With PBEsol, we obtain for Cu2Ir2MoW3 [No. 6] (biaxially strained by -3% in the (010) plane) a volume of 14 Å³ per atom.

Calculations on Ge3Si [No. 115] (biaxially strained by +1.2% in the (001) plane) with PBE yield a volume of 23 Å³ per atom.

Calculations on F4K2Mg [No. 139] with MACE-MPA-0 (machine-learned potential) yield a volume of 16 Å³ per atom.

Calculations on Ge2Si [No. 31] ([001] axis strained uniaxially by -4.5%) with LDA yield a volume of 21 Å³ per atom.

Calculations on GeO4Sn [No. 65] with LDA yield a volume of 11 Å³ per atom.

Calculations on CuAu-ordered GaInSb2 [No. 115] with LDA yield a volume of 31 Å³ per atom.

Calculations on Hf3Zr4Sn [Pmm2] with MACE-MPA-0 (machine-learned potential) yield a volume of 23 Å³ per atom.

With r2SCAN, we obtain for SnSi3O8 [C2/m] (Cm order) a volume of 9 Å³ per atom.

Calculations on In2SeS [Pmn21] (-1.6% biaxial strain in the (001) plane) with r2SCAN yield a volume of 26 Å³ per atom.

Calculations on MnNaO5Ta [No. 15] with PBE+U yield a volume of 14 Å³ per atom.

With PBE, we obtain for KLiTa2O6 [R3] (at 6 GPa) a volume of 12 Å³ per atom.

With MACE-MPA-0 (machine-learned potential), we obtain for N6Ta5 [No. 193] (biaxially strained by +4.5% in the (10-10) plane) a volume of 12 Å³ per atom. As measured, unstrained N6Ta5 (P63/mcm) has a volume of 10.92 Å³/atom (diffraction).

Calculations on AgO [No. 14] (biaxially strained by -0.8% in the (001) plane) with PBE yield a volume of 14 Å³ per atom. In experiments on unstrained AgO (P21/c), the volume is 13.33 Å³/atom (diffraction).

Calculations on Ga3In5S3Se5 [No. 6] (biaxially strained by +2% in the (001) plane) with SevenNet-0+D3(BJ) (machine-learned potential) yield a volume of 27 Å³ per atom.

Calculations on L12 MnZn3 [No. 221] with PET-OMat-S (machine-learned potential) (remark: not the ground state) yield a volume of 13 Å³ per atom. Measurements on MnZn3 (Pm-3m) find a volume of 14.38 Å³/atom (diffraction).

Calculations on wurtzite GeSi with PBE yield a volume of 22 Å³ per atom.

With PET-OMAD-S (machine-learned potential), we obtain for CaWO3 [Pm-3m] a volume of 12 Å³ per atom.

With r2SCAN, we obtain for Hf3O8Ti [No. 121] ([110] axis strained uniaxially by -1.2%) a volume of 11 Å³ per atom.

Calculations on InGa2N3 [P3m1] with PET-OMAD-S (machine-learned potential) yield a volume of 13 Å³ per atom.

Calculations on MnTe [No. 119] (at p = 6 GPa) with MACE-MPA-0 (machine-learned potential) (remark: doubtful: it relaxed to a cell whose proportions differ from the given one's by over 8%) yield a volume of 28 Å³ per atom. In the lab, MnTe (P63/mmc) at ambient pressure shows a volume of 25.25 Å³/atom (diffraction).

Calculations on CoCuPd [No. 164] (biaxially strained by +0.75% in the (0001) plane) with SevenNet-0 (machine-learned potential) yield a volume of 13 Å³ per atom.

Calculations on In2Al2As2SbP [Pm] (-1% biaxial strain in the (100) plane) with PET-OMAD-S+D3(BJ) (machine-learned potential) yield a volume of 25 Å³ per atom.

Calculations on CdO2Zn [No. 156] (biaxially strained by +3% in the (0001) plane) with PET-MAD-S 1.6 (machine-learned potential) yield a volume of 14 Å³ per atom.

Calculations on CoNi3Si8 [Pm-3m] (-1.5% biaxial strain in the (001) plane) with MACE-MPA-0 (machine-learned potential) yield a volume of 13 Å³ per atom.

Calculations on stannite Cu2HgSe4Sn [No. 121] with PET-OMat-S (machine-learned potential) yield a volume of 25 Å³ per atom. In experiments on it, the volume is 24.25 Å³/atom (diffraction).

With GFN1-xTB (tight binding), we obtain for GaIn3N4 [No. 6] a volume of 16 Å³ per atom.

Calculations on Ge2O8SiSn [No. 65] with rigid-ion Morse (force field) yield a volume of 10 Å³ per atom.

Calculations on Cl4Hf [No. 15] with optB88-vdW yield a volume of 26 Å³ per atom. Experimentally, Cl4Hf (P2/c) has a volume of 27.35 Å³/atom (diffraction).

Calculations on AlGaP2 [No. 156] ([11-20] axis strained uniaxially by -0.75%) with MS2 yield a volume of 21 Å³ per atom.

Calculations on HfNbCN [R3m] with PBE yield a volume of 12 Å³ per atom.

Calculations on Ge9Si [No. 160] (biaxially strained by -1.2% in the (0001) plane) with Tersoff (force field) yield a volume of 22 Å³ per atom.

Calculations on CoNi5O6 [No. 164] with PET-OMat-S (machine-learned potential) yield a volume of 10 Å³ per atom.